First-principles data

At the HSE06@PBE level, GaAlAs2 (Pmc21) shows a theoretical band gap E_g of 1.69 eV.

According to DFT-LDA, NiAg11Sn3Sb (Pm) (-2% biaxial strain in the (100) plane) has a theoretical band gap E_g of 0.00 eV.

At the HSE06@PBE level, cubic I6Rb2Sn shows a theoretical band gap E_g of 0.81 eV.

At the DFT (r2SCAN) level, Lu3GaO6 (R3) shows a theoretical band gap E_g of 4.62 eV.

At the HSEsol level, 6H-CGe (P63mc before relaxation) shows a theoretical band gap E_g of 2.85 eV.

According to DFT (r2SCAN), tetragonal Ba2NbO6Y (#123) has a theoretical band gap E_g of 0.52 eV. Measurements on Ba2NbO6Y (Fm-3m) find a band gap of 3.8 eV (powder, diffuse reflectance).

At the PBE+rVV10L level, orthorhombic ordered SnSe0.5Te0.5 (#38) ((001) biaxial strain, ε = -3%) shows a theoretical band gap E_g of 0.00 eV.

At the HSE06@PBE level, trigonal CdCl6Ge2 (#164) shows a theoretical band gap E_g of 3.52 eV.